Calculated properties

Cs4RbCuO2S (P4/mmm) / GGA-PBEsol (remark: without LO-TO splitting) / highest-frequency Γ mode without LO–TO splitting 623 cm⁻¹
AlAs (aluminum arsenide), uniaxial strain ε = -1.5% along [110] / GGA-PBEsol (remark: without LO-TO splitting) / highest-frequency Γ mode without LO–TO splitting 357 cm⁻¹; vs experiment: unstrained AlAs (zinc blende, F-43m): highest zone-centre phonon = 363 cm⁻¹ (Raman)
LiCN (lithium cyanide) (Pnma) / PET-MAD-S 1.6 (machine-learned potential) (remark: doubtful: it relaxed to a cell whose proportions differ from the given one's by over 8%; without LO-TO splitting) / highest-frequency Γ mode without LO–TO splitting 2135 cm⁻¹
CoInSi (P2₁/m), (010) biaxial strain, ε = +2% / GGA-PBEsol (remark: without LO-TO splitting) / highest-frequency Γ mode without LO–TO splitting 404 cm⁻¹
NaIrS2 (R3m) / GGA-PBEsol (remark: without LO-TO splitting) / highest-frequency Γ mode without LO–TO splitting 344 cm⁻¹
ScGe2SbTe5 (Cm) / GGA-PBEsol (remark: without LO-TO splitting) / highest-frequency Γ mode without LO–TO splitting 207 cm⁻¹
CSe₂ (carbon diselenide) (Cmce), under an applied pressure of 3 GPa / r2SCAN+D3(BJ) (remark: without LO-TO splitting) / highest-frequency Γ mode without LO–TO splitting 1312 cm⁻¹
NaAu₂PSe₄ (I222), under an applied pressure of 1.5 GPa / GGA-PBEsol (remark: without LO-TO splitting) / highest-frequency Γ mode without LO–TO splitting 415 cm⁻¹
Cd₂HgO₃ (R-3m) / GGA-PBEsol (remark: without LO-TO splitting) / highest-frequency Γ mode without LO–TO splitting 646 cm⁻¹
PtCoNi₂Si₂ (P4mm) / HSE (remark: doubtful: a missing or small moment may come from starting with too little spin, or none; without LO-TO splitting) / highest-frequency Γ mode without LO–TO splitting 494 cm⁻¹
Zr4P2Se3S (Pm), -2.25% uniaxial strain along [100] / rVV10 (remark: without LO-TO splitting) / highest-frequency Γ mode without LO–TO splitting 365 cm⁻¹
akimotoite (magnesium metasilicate) (R-3), uniaxial strain ε = +4.5% along [0001] / r²SCAN (remark: without LO-TO splitting) / highest-frequency Γ mode without LO–TO splitting 768 cm⁻¹; vs experiment: unstrained MgSiO3 (R-3): highest zone-centre phonon = 802 cm⁻¹ (powder, 293 K, Raman spectroscopy)
K₂AlH₅ (P4/mmm) / LDA (remark: without LO-TO splitting) / highest-frequency Γ mode without LO–TO splitting 1623 cm⁻¹
Cs₂P₂SO₅ (Imm2), (001) plane strained biaxially by +2%, remaining dimensions unchanged / GGA-PBEsol (remark: without LO-TO splitting) / highest-frequency Γ mode without LO–TO splitting 1221 cm⁻¹
Rh₃ZnGa₂ (P4/mmm) / HSE (remark: without LO-TO splitting) / highest-frequency Γ mode without LO–TO splitting 256 cm⁻¹
VCo₂Al (Fm-3m) / r²SCAN (remark: without LO-TO splitting) / highest-frequency Γ mode without LO–TO splitting 364 cm⁻¹